Simulation summary

MgTiIrGa (space group F-43m) by HSE06 (remark: doubtful) -> electron effective mass 1.39 m₀
wurtzite CdSe (space group P6<sub>3</sub>mc), uniaxial [1-100] strain of -2.4% by PBEsol -> volume per atom 27.9 A^3/atom [experiment: unstrained CdSe (P63mc): volume 28.05 Å³/atom (diffraction)]
Zr4Si5Ge3 (space group Cm) by optB88-vdW -> calculated electronic band gap 0.00 eV
TiSi<sub>3</sub>VC<sub>5</sub> (space group P3m1), at the lattice parameters of TiSi<sub>3</sub>TaC<sub>5</sub> by LAK -> magnetization M 0.07 μ_B/atom
Co3Zn2B2 (space group Cmmm) by MACE-MPA-0 (machine-learned potential) -> compression modulus 184 GPa
Li<sub>2</sub>PbSnS<sub>2</sub>Se<sub>2</sub> (space group P2), (001) biaxial strain, ε = -1.5% by PBEsol -> strain energy 1.674 meV atom⁻¹, mean in-plane stress (negative in compression) -0.717 GPa
RbNa2ReO4 (space group I-4) by PBEsol -> heat of formation -1.61 eV atom⁻¹
Co<sub>2</sub>ZrSi<sub>2</sub> (space group I4/mmm) by MS1 -> density of states within about 0.2 eV of the Fermi energy 0.386 states/eV per atom
Ba2AgSbO6 (space group I4/m) by HSE06 -> electron effective mass 3.97 m₀
PbSnMgSe<sub>3</sub> (space group Imm2) by GW (G0W0@r2SCAN) -> calculated direct band gap 1.294 eV
MgTa<sub>2</sub>B<sub>6</sub> (space group P6/mmm) by HSE06 -> calculated electronic band gap 0.00 eV
Hg<sub>3</sub>GeO<sub>4</sub> (space group P1), (100) biaxial strain, ε = +1.5% by r2SCAN+D3(BJ) (remark: doubtful) -> direction-averaged hole mass m<sub>h</sub> (harmonic mean) 1.147 m₀